Simulation summary

Task: estimate the r2SCAN result for LuN₃Sc₂ (P-3m1, trigonal).
Answer: shear modulus 161 GPa and Young's modulus 382 GPa

Task: estimate the r2SCAN result for Si₂TaTi₂ (P4/mbm, tetragonal).
Answer: shear modulus 117 GPa and Young's modulus 287 GPa

Task: estimate the r2SCAN result for Fe₅Ga₂Si (P4/mmm, tetragonal).
Answer: shear modulus 42 GPa and Young's modulus 115 GPa

Q: What does r²SCAN+D4 give for AgBr₃Hg (P2₁/m, monoclinic)?
A: The shear modulus is 5 GPa and the Young's modulus is 13 GPa.

Q: What does r²SCAN+rVV10 give for CdCsLaS₃ (Cmcm, orthorhombic)?
A: The shear modulus is 16 GPa and the Young's modulus is 40 GPa.

Q: What does r²SCAN+rVV10 give for LaNiZn (P-62m)?
A: The shear modulus is 26 GPa and the Young's modulus is 69 GPa.

Task: estimate the r²SCAN+rVV10 result for ScTe₅ (Cmcm, orthorhombic).
Answer: shear modulus 12 GPa and Young's modulus 30 GPa

Task: estimate the r2SCAN result for AgCu₇ (Pmmm, orthorhombic).
Answer: shear modulus 46 GPa and Young's modulus 126 GPa

Task: estimate the r2SCAN result for O₄₈Si₁₅TcZn₁₆ (P1, triclinic).
Answer: shear modulus 49 GPa and Young's modulus 123 GPa

Task: estimate the r2SCAN result for Na₂O₈Se₂Sn (R-3m, rhombohedral).
Answer: shear modulus 11 GPa and Young's modulus 32 GPa

Task: estimate the r2SCAN result for B20 GaPd.
Answer: shear modulus 57 GPa and Young's modulus 150 GPa

Task: estimate the r²SCAN+rVV10 result for AgBi3 (R-3m).
Answer: shear modulus 18 GPa and Young's modulus 49 GPa

Q: What does r2SCAN give for BaO₆Ta₂ (Pbam, orthorhombic)?
A: The shear modulus is 70 GPa and the Young's modulus is 180 GPa.

Q: What does r2SCAN give for Ba₁₉In₉N₉ (C2/m, monoclinic)?
A: The shear modulus is 12 GPa and the Young's modulus is 30 GPa.

Task: estimate the r2SCAN result for InY₂ (P6₃/mmc, hexagonal).
Answer: shear modulus 30 GPa and Young's modulus 77 GPa

Q: What does r²SCAN+rVV10 give for RbS₃YZn (Cmcm, orthorhombic)?
A: The shear modulus is 20 GPa and the Young's modulus is 50 GPa.

Task: estimate the r2SCAN result for Pd₂Pt₃ (I4/mmm, tetragonal).
Answer: shear modulus 63 GPa and Young's modulus 173 GPa

Task: estimate the r²SCAN+rVV10 result for TeSe5 (C2).
Answer: shear modulus 12 GPa and Young's modulus 31 GPa

Task: estimate the r²SCAN+rVV10 result for Br₃NbSe (P2/c, monoclinic).
Answer: shear modulus 6 GPa and Young's modulus 17 GPa

Task: estimate the r2SCAN result for Ag₂CdSc₂Zr (P4/mmm, tetragonal).
Answer: shear modulus 34 GPa and Young's modulus 91 GPa

Task: estimate the r2SCAN result for Fe₄Ni₃ (I4/mmm, tetragonal).
Answer: shear modulus 61 GPa and Young's modulus 165 GPa

Q: What does r²SCAN+rVV10 give for Au₇Zn (C2/m, monoclinic)?
A: The shear modulus is 18 GPa and the Young's modulus is 52 GPa.

Q: What does r²SCAN+rVV10 give for C₄NbU₃ (Pm-3m, cubic)?
A: The shear modulus is 81 GPa and the Young's modulus is 217 GPa.

Q: What does r2SCAN give for AlTi₃ (P6₃/mmc, hexagonal)?
A: The shear modulus is 65 GPa and the Young's modulus is 165 GPa.
Experimentally, AlTi3 (P63/mmc) has a shear modulus of 59 GPa and a Young's modulus of 146 GPa (α2).

Task: estimate the r2SCAN result for TmCu2Ge2 (I4/mmm).
Answer: shear modulus 60 GPa and Young's modulus 154 GPa

Task: estimate the r²SCAN+rVV10 result for GeSbTi (P4/nmm, tetragonal).
Answer: shear modulus 89 GPa and Young's modulus 211 GPa

Task: estimate the r2SCAN result for B₇Ga₂₄MoN₃₂ (P1, triclinic).
Answer: shear modulus 112 GPa and Young's modulus 283 GPa

Task: estimate the r2SCAN result for Y3ScO (Pm-3m).
Answer: shear modulus 38 GPa and Young's modulus 95 GPa

Task: estimate the r2SCAN result for CaF₁₄H₂Sb₂ (P2₁/c, monoclinic).
Answer: shear modulus 11 GPa and Young's modulus 27 GPa

Q: What does r2SCAN give for monoclinic Bi₂O₁₁Te₄?
A: The shear modulus is 26 GPa and the Young's modulus is 64 GPa.

Task: estimate the r2SCAN result for KCeS2 (R-3m).
Answer: shear modulus 25 GPa and Young's modulus 63 GPa

Task: estimate the r2SCAN result for In₄SbTe₃ (I4/mmm, tetragonal).
Answer: shear modulus 23 GPa and Young's modulus 61 GPa